DFT results

Y₃IrNi₂Al₃ (space group P31m), neutral Ni antisite on the Y site (Ni(Y)), 27-atom cell, chemical potentials of the pure elements / PET-OMat-S (machine-learned potential) / formation energy 2.1 eV
Zr2Ti3Ni2 (space group C2/m), Ag substituting for Ni, 1 in 8 / r²SCAN / density of states within about 0.4 eV of the Fermi level 1.048 states/eV per atom
VAu₃ (space group P4/nmm) / SevenNet-l3i5 (machine-learned potential) (remark: doubtful: it relaxed to a cell whose proportions differ from the given one's by over 8%) / bulk modulus 153 GPa
CoCu₃Al(1 1 0) surface (space group I4mm), 7.5 Å thick film / r²SCAN / work function 4.5 eV
Au₂AgTe₄ (space group C2/c), neutral N in an interstitial position (Nᵢ), 28-atom cell, chemical potentials of the pure elements / HSE06 (remark: doubtful: it includes the strain energy of another functional's geometry) / formation energy 2.4 eV
SrAuSbSe₃(0 1 0) surface (space group P2₁/m), 6.0 Å thick film / HISS (remark: doubtful: it includes the strain energy of another functional's geometry) / surface energy 0.4 J/m²
KZrF₅(0 0 1) surface (space group Immm), 9.1 Å thick film / r2SCAN-L / ionization energy 9.4 eV
Ti₃Sn (space group Pm-3m), Ti-site Gd (Gd(Ti)), 1 in every 24 substituted / GGA-PBEsol / lattice constant a 4.139 Å / mean distance from the doped site to its 12 nearest neighbours 3.010 Å / change in volume per atom 1.959 %
MgHgZnTe₃ (space group Cm) / r²SCAN / hole mass (harmonic mean over directions) 0.250 m_e
LaNbO4 (space group Cmc21) / HSEsol / calculated band gap 4.5 eV; vs experiment: LaNbO4 (monoclinic fergusonite, C2/c): band gap 4.35 eV (powder, UV-vis diffuse reflectance)
Hf₄O (space group C2/c), Hf-site W (W(Hf)) (14-fold site), 1 in every 24 substituted / r2SCAN+SOC (remark: doubtful: it includes the strain energy of another functional's geometry) / substitution energy 2.1 eV
Y₃Ir₂Ga₉ (space group C2/m), neutral O in an interstitial position (Oᵢ), 28-site supercell / GGA-PBEsol / density of states within about 0.4 eV of the Fermi level 0.266 states/eV per atom
Ta₃Ru (space group Pm-3n) / HSE03 / density of states within about 0.4 eV of the Fermi level 0.511 states/eV per atom
Zr₂In₉ (space group P-3), neutral vacancy on the Zr sublattice (V(Zr)), 33-site supercell / HSE06 / density of states within about 0.4 eV of the Fermi level 0.339 states/eV per atom
MgFeSn₂O₆ (space group R3), neutral Sn antisite on the Fe site (Sn(Fe)), 40-site supercell / GGA-PBEsol / density of states within about 0.4 eV of the Fermi level 0.276 states/eV per atom / spin polarisation near the Fermi level -94.50 % / net spin moment of the cell 12 μB / largest spin moment on one atom 3.431 μB
Co₃NiB₄ (space group Cm) / MACE-MPA-0 (machine-learned potential) / formation energy -0.3 eV per atom
MnNi4Ge (space group C2/m), (100) surface, 3.7 Å film / r²SCAN / work function 4.0 eV
K₂HF (space group R-3m) / r²SCAN / electron effective mass 0.57 electron masses
AgCu₂SbSe₄ (space group I-42m), neutral Sb antisite on the Se site (Sb(Se)), 32-atom cell, chemical potentials of the pure elements / r2SCAN+SOC (remark: doubtful: it includes the strain energy of another functional's geometry) / formation energy 0.9 eV
LiO (space group P-6m2), (11-20) surface, 6.2 Å film / HSE12 / ionization energy 5.1 eV
MoNiB₂(0 1 0) surface (space group P2₁/m), 4.5 Å thick film / HSE06 / density of states within about 0.2 eV of the Fermi level 0.252 states/eV per atom
Ti₃VCN₃(11-20) surface (space group R3m), 7.4 Å thick film / r2SCAN+D3(BJ) (remark: doubtful: it includes the strain energy of another functional's geometry) / surface energy 3.5 J/m²
Ba2ZnNAs (space group P21/m) / r²SCAN / formation energy -0.9 eV per atom
Sc₅GeS₅ (space group C2/m) / HSE12s / density of states within about 0.4 eV of the Fermi level 0.180 states/eV per atom
B₃Si (space group Imma), B-site Li (Li(B)) (site 2 of 4), 1 in every 48 substituted / HSE06 (remark: doubtful: the cell isn't fully relaxed) / calculated widest gap near the Fermi level 0.325 eV / calculated gap between filled and empty levels 0.115 eV; vs experiment: undoped B3Si (Imma): band gap 2.0 eV (diffuse reflectance)
Zr2TaS5Te (space group Cm) / HSE06+D3(BJ) / volume 21 Å³ per atom
V2Nb2C3Si (space group P3m1), Ta substituting for V (site 3 of 4), 8.33% Ta / r²SCAN / density of states within about 0.4 eV of the Fermi level 0.518 states/eV per atom
VWGeSi₃(1 1 0) surface (space group P4mm), 4.5 Å thick film / HSE06 / density of states within about 0.2 eV of the Fermi level 0.386 states/eV per atom
YAg₂Al (space group Fm-3m), Ag-site Au (Au(Ag)), 1 in every 32 substituted / r2SCAN+D3(BJ)+SOC / substitution energy -0.9 eV
BaBi₂F₁₂ (space group P-1) / r2SCAN+D3(BJ) / volume 15 Å³ per atom
HfCo₄Ge₆ (space group I-42m), Ge-site Zn (Zn(Ge)) (site 1 of 2), 1 in every 18 substituted / GAM (remark: doubtful: it includes the strain energy of another functional's geometry) / substitution energy -0.1 eV
Na4GaI5 (space group C2/m), (100) surface, 19.7 Å film / HISS (remark: doubtful: it includes the strain energy of another functional's geometry) / surface energy 0.3 J/m²